hybrid DFT (HSE06) gives the Sc-Cu-Ag compound Sc$_{2}$CuAg (space group P4/mmm) (remark: doubtful) a mean density of states in a window of roughly ±0.2 eV centred on E$_{F}$ of 0.536 states/eV per atom and an average Fermi velocity of 5.769 10⁵ m/s. In the lab, MnCoGe (hexagonal Ni2In-type, P63/mmc) shows an ordered moment of 2.4 μB (for Mn, NMR). hybrid DFT (HSE06) gives hexagonal MnCoGe (space group P6$_{3}$/mmc) (under biaxial strain of +1.6% in the (10$\bar{1}$0) plane) a mean density of states in a window of roughly ±0.2 eV centred on E$_{F}$ of 0.347 states/eV per atom, a spin polarisation in the vicinity of the Fermi level of -21.52 %, a maximum site-projected spin moment of 4.006 μB, a strain energy per atom of 4.408 meV atom⁻¹ and a mean biaxial stress (tension positive) of 3.187 GPa. OFR2 gives the zirconium sulfide Zr$_{2}$S (space group P6$_{3}$/mmc) (-1.5% strain applied along the [0001] axis) a mean density of states in a window of roughly ±0.2 eV centred on E$_{F}$ of 0.379 states/eV per atom, a strain energy per atom of 2.997 meV atom⁻¹ and a σ$_{uniaxial}$ (tensile > 0) of -3.292 GPa. hybrid DFT (HSE06) predicts that the Nb-Cu compound NbCu$_{3}$ (space group I4/mmm) has a mean density of states in a window of roughly ±0.2 eV centred on E$_{F}$ of 0.243 states/eV per atom and an average Fermi velocity of 5.068 10⁵ m/s. TM gives the Hf-Pd-Cu compound Hf$_{4}$PdCu (space group P4/mmm) a mean density of states in a window of roughly ±0.2 eV centred on E$_{F}$ of 0.609 states/eV per atom. TPSS predicts that the Mg-Pd compound Mg$_{2}$Pd (space group I4/mcm) (remark: doubtful) has a mean density of states in a window of roughly ±0.2 eV centred on E$_{F}$ of 0.265 states/eV per atom. DFT-PBEsol predicts that the Sc-Au compound ScAu$_{5}$ (space group F$\bar{4}$3m) has a mean density of states in a window of roughly ±0.2 eV centred on E$_{F}$ of 0.559 states/eV per atom, an isotropic shear modulus μ (Hill approximation) of 39.16 GPa, a Hill Young's modulus E$_{H}$ of 108.1 GPa, a single-crystal elastic constant C11 of 189.2 GPa, a single-crystal elastic constant C12 of 130.6 GPa and a single-crystal elastic constant C44 of 47.56 GPa. DFT-PBEsol gives the tungsten niobium carbide W$_{3}$NbC$_{4}$ (space group P$\bar{6}$m2) a mean density of states in a window of roughly ±0.2 eV centred on E$_{F}$ of 0.310 states/eV per atom, an isotropic shear modulus μ (Hill approximation) of 234.6 GPa, a Hill Young's modulus E$_{H}$ of 582.0 GPa, a single-crystal elastic constant C11 of 635.7 GPa, a single-crystal elastic constant C12 of 256.6 GPa and a single-crystal elastic constant C13 of 169.9 GPa. hybrid DFT (HSE06) predicts that the Ti-Nb-W-Cu compound TiNbWCu (space group Pmmm) has a mean density of states in a window of roughly ±0.2 eV centred on E$_{F}$ of 0.700 states/eV per atom and an average Fermi velocity of 4.327 10⁵ m/s. LDA (VWN) predicts that the Ca-Cd-Ag-In compound CaCdAgIn (space group F$\bar{4}$3m) has a mean density of states in a window of roughly ±0.2 eV centred on E$_{F}$ of 0.348 states/eV per atom and an average Fermi velocity of 8.852 10⁵ m/s. DFT (r2SCAN) predicts that the calcium ruthenium silicide CaRuSi$_{2}$ (space group P4/mmm) has a mean density of states in a window of roughly ±0.2 eV centred on E$_{F}$ of 0.624 states/eV per atom, an average Fermi velocity of 3.054 10⁵ m/s, a direction-averaged Drude plasma frequency of 3.643 eV, a ħω_p,ab of 3.654 eV, a ħω_p,c of 3.623 eV and an orientationally averaged ρλ figure of merit of 15.55 10⁻¹⁶ Ω m². DFT (r2SCAN) predicts that the Y-Ru-Ni compound Y$_{3}$Ru$_{2}$Ni (space group P4/mmm) has a mean density of states in a window of roughly ±0.2 eV centred on E$_{F}$ of 0.371 states/eV per atom, a direction-averaged Drude plasma frequency of 4.474 eV, a ħω_p,ab of 4.019 eV, a ħω_p,c of 5.267 eV, an orientationally averaged ρλ figure of merit of 16.44 10⁻¹⁶ Ω m² and an ab-plane ρ × λ of 19.58 10⁻¹⁶ Ω m². HSE03 gives the La-Zn-Ga compound LaZnGa$_{2}$ (space group R$\bar{3}$m) a mean density of states in a window of roughly ±0.2 eV centred on E$_{F}$ of 0.329 states/eV per atom and an average Fermi velocity of 6.418 10⁵ m/s. hybrid DFT (HSE06) gives ThSi2-type yttrium disilicide (space group I4$_{1}$/amd) (under biaxial strain of +1.5% in the (110) plane) a mean density of states in a window of roughly ±0.2 eV centred on E$_{F}$ of 0.258 states/eV per atom, a strain energy per atom of 4.917 meV atom⁻¹ and a mean biaxial stress (tension positive) of 2.786 GPa. WC gives the Cr-Mn-Al compound Cr$_{2}$Mn$_{3}$Al (space group P4/mmm) (at 20 GPa) a mean density of states in a window of roughly ±0.2 eV centred on E$_{F}$ of 0.639 states/eV per atom. r2SCAN+rVV10 gives the tantalum molybdenum nitride TaMo$_{2}$N (space group C2/m) a mean density of states in a window of roughly ±0.2 eV centred on E$_{F}$ of 0.493 states/eV per atom and an average Fermi velocity of 5.285 10⁵ m/s. DFT-PBEsol predicts that the lanthanum copper telluride LaCuTe (space group P4/nmm) (in the LaAuTe lattice) has a mean density of states in a window of roughly ±0.2 eV centred on E$_{F}$ of 0.183 states/eV per atom. DFT (r2SCAN) predicts that CsRbAuF6 (space group Cm) (+3% biaxial strain in the (010) plane, other dimensions held) (remark: doubtful: the average over energy may be far from the value at the Fermi level itself, and can even change the other way) has a mean density of states in a window of roughly ±0.2 eV centred on E$_{F}$ of 0.603 states/eV per atom. hybrid DFT (HSE06) predicts that ScPdCuGe2 (space group I-4m2) (-2.4% biaxial strain in the (001) plane) has a mean density of states in a window of roughly ±0.2 eV centred on E$_{F}$ of 0.292 states/eV per atom, a strain energy per atom of 8.144 meV atom⁻¹ and a mean biaxial stress (tension positive) of -3.761 GPa. As measured, unstrained Fe3Ga (Fm-3m) has an ordered moment of 1.7 μB (for Fe). DFT (r2SCAN) gives D019 Fe$_{3}$Ga (under biaxial strain of +1.6% in the (10$\bar{1}$0) plane) a mean density of states in a window of roughly ±0.2 eV centred on E$_{F}$ of 0.480 states/eV per atom, a spin polarisation in the vicinity of the Fermi level of -27.62 %, a maximum site-projected spin moment of 2.689 μB, a strain energy per atom of -7.451 meV atom⁻¹ and a mean biaxial stress (tension positive) of -0.751 GPa. OFR2 predicts that GaAlNAs (space group P222$_{1}$) (under biaxial strain of -2% in the (010) plane) (remark: doubtful: the average over energy may be far from the value at the Fermi level itself, and can even change the other way) has a mean density of states in a window of roughly ±0.2 eV centred on E$_{F}$ of 0.170 states/eV per atom. DFT (r2SCAN) predicts that the Y-Ir-Ni-Al compound Y$_{3}$IrNi$_{2}$Al$_{3}$ (space group P$\bar{6}$2m) has a mean density of states in a window of roughly ±0.2 eV centred on E$_{F}$ of 0.719 states/eV per atom. hybrid DFT (HSE06) predicts that the Zr-Nb-Ir compound Zr$_{3}$Nb$_{3}$Ir$_{2}$ (space group Pmm2) (in the Ti$_{3}$Nb$_{3}$Ir$_{2}$ lattice) has a mean density of states in a window of roughly ±0.2 eV centred on E$_{F}$ of 0.568 states/eV per atom. BLYP predicts that Ca2Au (space group Cmce) (+0.5% uniaxial strain along [100]) has a mean density of states in a window of roughly ±0.2 eV centred on E$_{F}$ of 0.834 states/eV per atom. r2SCAN+D3(BJ)+SOC predicts that Hf2C (space group R-3m) has a mean density of states in a window of roughly ±0.2 eV centred on E$_{F}$ of 0.586 states/eV per atom and an average Fermi velocity of 3.847 10⁵ m/s. sX-LDA predicts that the Hf-Ta-Rh compound Hf$_{2}$Ta$_{3}$Rh (space group R$\bar{3}$m) has a mean density of states in a window of roughly ±0.2 eV centred on E$_{F}$ of 0.431 states/eV per atom. r2SCAN+rVV10+SOC gives CdSn2As2 (space group R-3m) a mean density of states in a window of roughly ±0.2 eV centred on E$_{F}$ of 0.262 states/eV per atom. DFT (r2SCAN) gives MgLa2FeO6 (space group R-3) a mean density of states in a window of roughly ±0.2 eV centred on E$_{F}$ of 0.305 states/eV per atom, a spin polarisation in the vicinity of the Fermi level of 100 % and a maximum site-projected spin moment of 3.376 μB. DFT-PBEsol predicts that the iron copper sulfide FeCuS (space group P4/nmm) (remark: doubtful) has a mean density of states in a window of roughly ±0.2 eV centred on E$_{F}$ of 0.415 states/eV per atom and a Poisson's ratio from the Hill-averaged bulk and shear moduli of 0.304. DFT-PBEsol gives Ti3WZn2 (space group P4/mmm) a mean density of states in a window of roughly ±0.2 eV centred on E$_{F}$ of 0.793 states/eV per atom, an isotropic shear modulus μ (Hill approximation) of 60.66 GPa, a Hill Young's modulus E$_{H}$ of 159.2 GPa, a single-crystal elastic constant C11 of 205.1 GPa, a single-crystal elastic constant C12 of 132.1 GPa and a single-crystal elastic constant C13 of 110.4 GPa. WC predicts that the iron gallium silicide FeGa$_{2}$Si (space group P6$_{3}$/mmc) (under biaxial strain of -2.4% in the (0001) plane) has a mean density of states in a window of roughly ±0.2 eV centred on E$_{F}$ of 0.422 states/eV per atom, a strain energy per atom of 18.09 meV atom⁻¹ and a mean biaxial stress (tension positive) of -9.332 GPa. WC gives the Rh-In compound RhIn$_{2}$ (space group I4/mcm) (remark: doubtful) a mean density of states in a window of roughly ±0.2 eV centred on E$_{F}$ of 0.530 states/eV per atom.